First-principles data

AM05 predicts that zinc-blende AlP in F-43m has an E_form of -0.53 eV/atom. As measured, AlP (F-43m) has a formation enthalpy of -167 kJ/mol (zinc blende, 298 K).

LAK predicts that Li2PbGeS4 in I-42m has an E_form of -0.99 eV/atom.

HSE06 gives AgVO₈I₂ in Pccn, #56 an E_form of -0.79 eV/atom.

rev-vdW-DF2 gives SbF₃ in Ama2, #40 an E_form of -2.39 eV/atom. Experiment gives it a formation enthalpy of -216.5 kcal/mol.

MS2 gives SiB₆ in Pm3̄m, #221 an E_form of 0.51 eV/atom. Measurements on SiB6 (phase not stated) find a formation enthalpy of -117 kJ/mol.

PET-MAD (a learned potential that was trained on r²SCAN), at its own relaxed structure and not DFT's gives smithsonite (ZnCO₃) an E_form of -1.58 eV/atom. Measurements on ZnCO3 (R-3c) find a formation enthalpy of -812.5 kJ/mol (smithsonite, 298.15 K).

BEEF-vdW predicts that BiO₄I in Pca2₁, #29 has an E_form of -0.76 eV/atom.

PBE+D3 predicts that B33 PtZr has an E_form of -1.08 eV/atom. Measurements on PtZr (Cmcm) find a formation enthalpy of -190 kJ/mol.

r²SCAN+D4 gives filled skutterudite Fe₄CeP₁₂ an E_form of -0.64 eV/atom.

r2SCAN predicts that spinel V₂MnO₄ has an E_form of -2.50 eV/atom.

vdW-DF-cx predicts that elpasolite BiAgCs₂Cl₆ has an E_form of -1.50 eV/atom.

LDA gives Ga₂Na₂GeS₆ in Fdd2, #43 an E_form of -0.83 eV/atom.

vdW-DF-cx gives VNaSi₂O₆ in C2/c, #15 an E_form of -2.61 eV/atom.

PBE0 gives cubic FeNaCs₂Cl₆ an E_form of -1.75 eV/atom.

PBE gives Co2VGa in Fm-3m an E_form of -0.30 eV/atom. Experiment gives Co2VGa (Fm-3m) a formation enthalpy of -113.6 kJ/mol, or -0.2943 eV/atom (powder, 298 K, high-temperature direct synthesis calorimetry).

r2SCAN predicts that alpha-InCuSe₂ has an E_form of -0.56 eV/atom. In the lab, it shows a formation enthalpy of -200 kJ/mol.

PBEsol predicts that ICl in P2₁/c, #14 has an E_form of -0.20 eV/atom. Experimentally, it has a formation enthalpy of -8.44 kcal/mol (α, 298 K).

r2SCAN predicts that beta-MoAg₂O₄ has an E_form of -1.32 eV/atom. Experiment gives it a formation enthalpy of -200.5 kcal/mol, or -1.242 eV/atom (298 K).

revPBE predicts that WAl4 in Cm has an E_form of -0.14 eV/atom.

PBE+D3 gives In₂EuAs₂ in P6₃/mmc, #194 an E_form of -0.60 eV/atom.

HSEsol predicts that C15 Zn₂Zr has an E_form of -0.34 eV/atom. In the lab, it shows a formation enthalpy of -148 kJ/mol, or -0.512 eV/atom (298 K).

PBEsol predicts that InF₃ in R3̄c, #167 has an E_form of -2.50 eV/atom. Experimentally, InF3 (R-3c) has a formation enthalpy of -1189 kJ/mol, or -3.081 eV/atom.

HSEsol predicts that orthorhombic ZrSrO₃ in Pnma, #62 has an E_form of -3.51 eV/atom. When ZrSrO3 (Pnma) is measured, the formation enthalpy is -1767.3 kJ/mol (298 K).

rVV10 predicts that trigonal Cs₃Sb₂Cl₉ in P321, #150 has an E_form of -1.64 eV/atom.

vdW-DF3-opt2 gives Zr₂La₂O₇ pyrochlore an E_form of -3.73 eV/atom. Measurements on it find a formation enthalpy of -4102 kJ/mol (powder, 298 K, high-temperature oxide melt drop solution calorimetry).

HSE06+D3 predicts that D023 Al₃Hf in I4/mmm, #139 has an E_form of -0.48 eV/atom. Measurements on Al3Hf (I4/mmm) find a formation enthalpy of -148 kJ/mol (powder, 300 K, high-temperature direct drop calorimetry).

BEEF-vdW gives monoclinic Sn₅Cu₆ an E_form of 0.01 eV/atom. When it is measured, the formation enthalpy is -77.4 kJ/mol (η', 298 K).

MACE-MPA-0 (a learned potential that was trained on PBE), at its own relaxed structure and not DFT's gives B2 CuY an E_form of -0.24 eV/atom. In experiments on CuY (Pm-3m), the formation enthalpy is -39 kJ/mol.

RPBE gives C14 Mn₂Nb an E_form of -0.15 eV/atom. As measured, it has a formation enthalpy of -45.2 kJ/mol (at 298 K, by drop calorimetry).

LAK gives FeTe₂O₅Br in P2₁/c, #14 an E_form of -1.25 eV/atom.

r²SCANh predicts that β-FeB in Pnma, #62 has an E_form of -0.16 eV/atom. Measurements on it find a formation enthalpy of -71.13 kJ/mol (298 K).

AM05 predicts that Bi₄CsTe₆ in C2/m, #12 has an E_form of -0.36 eV/atom.